When Mg$_2$SnSiO$_6$ [R3, no. 146] is calculated with r2SCAN meta-GGA, the calculated band gap is 4.36 eV.
We ran PW91 on Zn$_2$InAl$_3$O$_8$ [Cm, no. 8] (ε_[100] = +2%, uniaxial) and found that its hole mass (harmonic mean over directions) is 2.029 m_e.
When trigonal ordered ReSe0.5Te1.5 [P3m1, no. 156] (pressurized to 6 GPa) is calculated with r2SCAN meta-GGA, the density of states within about 0.2 eV of the Fermi level is 0.676 states/eV per atom.
We ran r2SCAN meta-GGA on TiMoN$_2$ [P4/mmm, no. 123] and found that its volume is 9.8 Å³ per atom.
When Al$_3$GaSb$_2$As$_2$ [Fmm2, no. 42] ((001) in-plane biaxial strain of +1.6%) is calculated with MACE-MPA-0 (machine-learned potential), the volume is 26.8 Å³ per atom.
When ZnFeCr$_4$S$_8$ [F-43m, no. 216] is calculated with MACE-MPA-0 (machine-learned potential) (remark: not the ground state), the longitudinal speed of sound in a polycrystal is 5.341 km/s, the transverse speed of sound in a polycrystal is 2.889 km/s and the elastic Debye temperature is 367.0 K.
Experiment gives unstrained Ta2O5 (Amm2) a band gap of 4.0 eV (powder, diffuse reflectance). When tantalum pentoxide [Cmmm, no. 65] ((001) in-plane biaxial strain of +3%) is calculated with GGA-PBEsol, the calculated smallest direct gap is 2.724 eV.
We ran PET-OMat-S (machine-learned potential) on NiRu$_2$ [Immm, no. 71] and found that its lowest optical phonon at the zone centre (negative if imaginary) is 162.0 cm⁻¹.
We ran GFN1-xTB (tight binding) on NbW$_3$S$_8$ [P-6m2, no. 187] (remark: without LO-TO splitting) and found that its highest zone-center phonon frequency is 446 cm⁻¹.
We ran GGA-PBE on Na$_3$VAs$_2$Cl$_2$ [Fmm2, no. 42] and found that its hole mass (harmonic mean over directions) is 0.911 m_e.
We ran r2SCAN meta-GGA on SrSeS [Cc, no. 9] and found that its shear modulus (Hill average) is 18.75 GPa and its Young's modulus (Hill average) is 48.71 GPa.
Measurements on MgZn2O3 (alloy, P63mc) find a band gap of 3.99 eV (film, optical transmission). We ran HSE06 hybrid DFT on MgZn$_2$O$_3$ [I-4m2, no. 119] ((001) in-plane biaxial strain of +2.4%) and found that its calculated smallest direct gap is 3.098 eV.
When ordered Ge$_{0.125}$Si$_{0.875}$C [P3m1, no. 156] (uniaxially strained by +2% along [0001], zero transverse strain) is calculated with r2SCAN+rVV10, the hole mass (harmonic mean over directions) is 0.573 m_e, the energy relative to the unstrained cell is 7.103 meV/atom and the uniaxial stress, positive in tension is 10.79 GPa.
When TiNb [Cmmm, no. 65] is calculated with GGA-PBEsol, the volume is 16.9 Å³ per atom.
In the lab, Si (Fd-3m) shows a shear modulus of 66.2 GPa, a Young's modulus of 161 GPa (polycrystal, polysilicon), a Poisson's ratio of 0.23 (substrate, approximate) and a microindentation hardness of 1150 kgf/mm². When hexagonal diamond silicon [P6$_3$/mmc, no. 194] is calculated with GGA-PBE, the shear modulus (Hill average) is 61.91 GPa, the Young's modulus (Hill average) is 150.7 GPa, the energy relative to the diamond structure is 10.82 meV/atom, the Poisson's ratio (Hill average) is 0.217 and the Vickers hardness (empirical estimate) is 9.349 GPa.
When NaMnAs [P4/nmm, no. 129] (shear strain of +4.5% between the [110] and [001] directions) is calculated with MACE-MPA-0 (machine-learned potential) (remark: doubtful: it relaxed to a cell whose proportions differ from the given one's by over 8%), the energy relative to the unstrained cell is 2.829 meV/atom and the shear stress is 1.049 GPa.